crystal, symmetry, case, observed, functional, remark, result
La4AlGa3, Cm, -, -, MACE-MPA-0 (machine-learned potential), -, volume 28.3 A^3/atom
tantalum molybdenum vanadium carbide Ta₃MoV₂C₆, P4mm, -, -, GGA-PBEsol, -, C33 728.1 GPa; C44 168.3 GPa; ν (Hill average) 0.235; polycrystalline longitudinal sound velocity 7.483 km s⁻¹; polycrystalline shear wave velocity 4.403 km s⁻¹; θ_D^el 670.3 K
chalcopyrite NaPN2, I-42d, -, -, LDA, doubtful, directionally averaged hole effective mass (harmonic mean) 1.494 m₀
zirconium titanium silver nitride ZrTi₂AgN, P4/mmm, -, -, PBEsol+DMFT, -, max. long-lived d moment (PM state) 0.274 μ_B; largest instantaneous d-electron local moment 1.612 μ_B; effective mass enhancement 1.305
intermetallic CoZn, Pm-3m, -, -, optPBE-vdW, doubtful, largest local spin magnetic moment μ_spin 0.661 μ_B
SnBe₂SiAs₄, I-4, "under biaxial strain of +1.6% in the (110) plane, other dimensions fixed", -, HISS, -, lowest optical phonon frequency at Γ (imaginary shown as negative) 109.4 cm⁻¹
intermetallic LiHfPdIn, F-43m, -, -, SevenNet-l3i5 (machine-learned potential), -, Hill shear modulus 28.31 GPa; Young's modulus E in the Hill approximation 77.65 GPa; C11 120.0 GPa; C12 91.06 GPa; C44 44.27 GPa; ν (Hill average) 0.371
Al₃InP₃Sb, Amm2, in the unit cell of GaAl₃P₃Sb, -, HSE06, -, theoretical E_gap 0.32 eV
magnesium cadmium zinc telluride MgCd₂ZnTe₄, R3m, -, -, r²SCAN, without LO-TO splitting, highest-frequency Γ mode without LO–TO splitting 269 cm⁻¹
hafnium nickel germanide Hf₆NiGe₂, P-62m, uniaxial [0001] strain of +1%, -, GGA-PBEsol, -, lowest optical phonon frequency at Γ (imaginary shown as negative) 98.83 cm⁻¹
intermetallic Ti₆PtPd, Pm-3, -, -, SCAN+rVV10, -, formation energy -0.66 eV/atom
WNb3C3, R3m, -, -, HSE12s, -, "near-Fermi-level density of states (DOS, window half-width ≈ 0.2 eV) 0.303 states/eV per atom"
cubic HgTe, F-43m, uniaxial [111] strain of +2%, "HgTe (zinc blende, F-43m): highest zone-centre phonon 116 cm⁻¹ (film, 1.5 K, resonant Raman scattering)", Stillinger-Weber (force field), without LO-TO splitting, highest-frequency Γ mode without LO–TO splitting 170 cm⁻¹
W2MoS6, Cm, -, -, rVV10, -, volume 18.5 A^3/atom
cesium yttrium indium bromide CsYIn₂Br₆, R3, -, -, r²SCAN, -, ⟨ε_∞⟩ 3.468; n_∞ (orientational average) 1.862
strontium calcium gallium arsenide Sr₃Ca₃Ga₄As₈, C2, -, -, vdW-DF3-opt2, -, volume 25.5 A^3/atom